Simulation summary

We ran r2SCAN on Cd₆S₅Te [R3] and found that its conduction-band effective mass is 0.14 m0.
When RuTiCa₄O₈ [Cmmm] is calculated with r2SCAN-L, the net magnetic moment μ is 0.14 μ_B/atom.
We ran r2SCAN+rVV10 on hcp elemental iron (+2% uniaxial deformation along [11̄00]) and found that its density of electronic states g(E) within roughly 0.2 eV on either side of the Fermi level is 1.140 states/eV per atom, its average Fermi velocity is 3.736 10⁵ m/s, its ΔE vs. the undeformed cell is 6.157 meV/atom and its σ (uniaxial, tension positive) is 9.928 GPa.
When In₃B₃N₄P₂ [P3m1] is calculated with rev-vdW-DF2, the V/N is 12.9 Å³ per atom.
When Ni₂CoSi₄ [R3̄m] is calculated with MACE-MPA-0 (machine-learned potential), the single-crystal elastic constant C44 is 75.84 GPa, the polycrystalline Poisson's ratio ν (Hill average) is 0.406, the polycrystalline P-wave velocity is 5.987 km s⁻¹, the transverse sound velocity vt of the polycrystalline aggregate is 2.381 km s⁻¹ and the θD^el is 341.4 K.
When BaZnO₂ (barium zinc oxide) [P3₁21] (biaxially strained by -2.4% in the (101̄0) plane) is calculated with optB88-vdW, the conduction-band effective mass is 0.37 m0.
We ran PBEsol on Si₅S₆ [C2/m] (-1.6% uniaxial deformation along [100]) and found that its density of electronic states g(E) within roughly 0.4 eV on either side of the Fermi level is 0.281 states/eV per atom, its ΔE vs. the undeformed cell is 1.500 meV/atom and its σ (uniaxial, tension positive) is -1.659 GPa.
When Mg9Te2SeC9 [P-62m] is calculated with PBEsol, the density of electronic states g(E) within roughly 0.4 eV on either side of the Fermi level is 0.084 states/eV per atom.
When Ir₂Sc₄Mg [R3̄m] is calculated with MACE-MPA-0 (machine-learned potential), the bulk modulus K is 95 GPa.
When ZnCd₂Sb₂ [P3m1] is calculated with PBEsol, the density of electronic states g(E) within roughly 0.2 eV on either side of the Fermi level is 0.295 states/eV per atom, the Hill shear modulus is 14.64 GPa, the VRH Young's modulus is 40.20 GPa, the single-crystal elastic constant C11 is 69.83 GPa, the single-crystal elastic constant C12 is 50.24 GPa and the single-crystal elastic constant C13 is 37.29 GPa.
When Ni₅Ti [F4̄3m] is calculated with r2SCAN, the V/N is 11.4 Å³ per atom.
When unstrained NpCl3 (P63/m) is measured, the volume is 25.36 Å³/atom (diffraction). When NpCl₃ (neptunium(III) chloride) [P6₃/m] (+1% uniaxial deformation along [0001]) is calculated with PBEsol, the V/N is 24.1 Å³ per atom.
We ran r2SCAN on Ta2TiSi3C6 [P3m1] (+3% biaxial strain in the (11-20) plane) and found that its length of lattice vector a is 3.270 angstrom, its unit cell dimension c is 16.72 angstrom, its calculated density is 6.216 g/cm3, its ⟨dNN⟩ is 1.977 angstrom, its min. Ti–1NN distance is 2.010 angstrom and its first-shell Ti bond distance (max.) is 2.191 angstrom.
We ran evGW@r2SCAN on Al₂Cd₃Se₆ [R3] and found that its calculated Eg^dir is 2.968 eV.
When NiCuCo₂Mo₄ [Pmm2] is calculated with r2SCAN+rVV10, the calculated bandgap energy is 0.00 eV.
When InAuSe₂ [R3̄m] is calculated with HSE06, the V/N is 22.1 Å³ per atom.
We ran r2SCAN on V₄N₃ [I4/mmm] (at the lattice parameters of Nb₄N₃) and found that its density of electronic states g(E) within roughly 0.2 eV on either side of the Fermi level is 0.944 states/eV per atom.
When WMo₂V₈Hf [P3m1] (under 5 GPa) is calculated with PBEsol, the V/N is 14.0 Å³ per atom.
We ran revTPSS on SrHgAs [P-6m2] (on the lattice of SrAuAs) and found that its density of electronic states g(E) within roughly 0.2 eV on either side of the Fermi level is 0.539 states/eV per atom and its average Fermi velocity is 5.464 10⁵ m/s.
We ran HSE06 on MoSc₂S [R3̄m] and found that its heat of formation is -0.70 eV atom⁻¹.
When Al₅Co₄Ta [P4/mmm] (biaxially strained by +0.5% in the (001) plane) is calculated with PBEsol, the V/N is 12.3 Å³ per atom.
When Pd₂Ba₂TeSeO₁₂ [C2] (at the lattice parameters of Ca₂Pd₂TeSeO₁₂) is calculated with HSE03, the conduction-band effective mass is 1.56 m0.
We ran MACE-MPA-0 (machine-learned potential) on In₂TeS [P4/mmm] and found that its heat of formation is -0.30 eV atom⁻¹.
When TaMnIrNi [Pmmm] is calculated with LDA, the density of electronic states g(E) within roughly 0.2 eV on either side of the Fermi level is 0.791 states/eV per atom, the average Fermi velocity is 3.477 10⁵ m/s, the electron spin polarization in an energy window around EF is 7.17 % and the maximum spin magnetic moment on a single atom is 1.311 μB.